When YCoBN (P4/nmm) is calculated with GGA-PBE, the volume is 11 Å³/atom.
We ran r²SCAN on CsHg4Cl5 (Cm) and found that its electronic permittivity is 3.88.
When MgNiSiO4 (Imma) is calculated with r2SCAN+U, the formation energy is -2.6 eV/atom.
We ran r²SCAN on YCo4Ge2 (P4_2/mnm) and found that its largest atomic moment is 1.68 μB, its magnetisation is 0.72 T, its size of the spin polarisation at Fermi level is 37 % and its lead of parallel spins over the best other order is 38 meV per magnetic atom.
When Na2Co(CO3)2 (R-3) is calculated with r2SCAN+U, the density is 3.26 g/cm³ and the energy above competing phases is 2 meV/atom.
We ran r²SCAN on BiZnO2Cl (P4mm) and found that its formation energy is -1.5 eV/atom.
We ran r²SCAN on BaMgSi (P63/mmc) and found that its magnetic moment is 0.0 μB/atom.
We ran r2SCAN+rVV10 on Eu(OH)2I (P2_1/m) and found that its density is 5.84 g/cm³, its energy above competing phases is -34 meV/atom, its cohesive energy is 4.21 eV/atom and its states at Fermi level is 0.75 per eV per atom.
When K5Sc3Mo2S10 (C2/m) is calculated with HSE, the computed least direct gap is 1.91 eV.
We ran DD-r2SCANH with spin-orbit coupling on Cs2CdPdCl6 (I4/mmm) and found that its excess of the least direct gap over the band gap by DD-r2SCANH is 0.41 eV.
We ran r2SCAN+rVV10 on RbEuBr3 (Pnma) (remark: the magnetic order is undecided) and found that its largest atomic moment is 6.89 μB, its magnetisation is 0.44 T and its lead of parallel spins over the best other order is 0.0 meV per magnetic atom.
When wurtz-kesterite Li2ZnGeSe4 is calculated with r²SCAN, the volume is 23 Å³/atom. When it is measured, the volume is 23.15 Å³/atom (296 K, diffraction).
When U3N4S (R-3m) is calculated with r²SCAN, the energy given off in reacting with ice is 1.09 eV per molecule.
When SrHgOS (P6_3mc) is calculated with HSE, the computed least direct gap is 1.85 eV, the computed band gap with spin-orbit coupling is 1.84 eV, the density is 6.36 g/cm³ and the energy above competing phases is 265 meV/atom.
We ran HSEsol on lead(II) bromide (PbBr2) (Pbcn) and found that its magnetic moment is 0.0 μB/atom.
When W2TeCl5 (C2/m) is calculated with r2SCAN+rVV10, the computed least direct gap is 1.20 eV.
We ran GGA-PBE on Y2PtTe2 (P-3m1) and found that its formation energy is -1.1 eV/atom.
When potassium ruthenate (K2RuO4) (P-62m) is calculated with r²SCAN, the largest atomic moment is 0.81 μB, the magnetisation is 0.00 T and the lead of parallel spins over the best other order is -79 meV per magnetic atom.
We ran r²SCAN on Cs3BiF6 (R-3) and found that its magnetic moment is 0.0 μB/atom.
When TlFeSe2 (C2/m) is calculated with r2SCAN+rVV10, the largest atomic moment is 3.24 μB, the magnetisation is 0.00 T and the lead of parallel spins over the best other order is -494 meV per magnetic atom. Measurements on it find an ordered moment of 2.1 μB (powder, for Fe, neutron diffraction).
We ran r2SCAN+rVV10 on CsTa3S6 (P-62m) and found that its largest atomic moment is 0.06 μB, its magnetisation is 0.02 T and its size of the spin polarisation at Fermi level is 12 %.
We ran GGA-PBE on CeCo2Be2 (I4/mmm) and found that its volume is 13 Å³/atom.
When GaBAs2 (I-42d) is calculated with r2SCAN+rVV10, the density is 5.44 g/cm³, the energy above competing phases is 105 meV/atom and the cohesive energy is 4.04 eV/atom.
We ran r2SCAN+U on Na4Ti2Ta2O11 (R-3m) and found that its volume is 13 Å³/atom.
When SrYCo2O6 (Imm2) is calculated with r²SCAN, the largest atomic moment is 2.68 μB, the magnetisation is 0.00 T and the lead of parallel spins over the best other order is -49 meV per magnetic atom.
When CaMgZr2N4 (R-3m) is calculated with r²SCAN, the magnetic moment is 0.0 μB/atom.
When tetragonal yttrium sulfide fluoride is calculated with r²SCAN, the electronic permittivity by r2SCAN is 5.34.
When LuO(NO3) (Pcca) is calculated with r2SCAN+D4, the density is 6.30 g/cm³.
When CsAgF6 (R-3m) is calculated with r²SCAN, the magnetic moment is 0.0 μB/atom.
When Cs3NiCl5 (P2_1/m) is calculated with r2SCAN+U, the volume is 32 Å³/atom.
When HgPt2O4 (I4_1/a) (without spin polarization) is calculated with r2SCAN+D4, the density is 12.41 g/cm³ and the states at Fermi level is 0.395 per eV per atom.
We ran r²SCAN on KYTe2 (R-3m) and found that its shear modulus is 19 GPa and its Young's modulus is 48 GPa.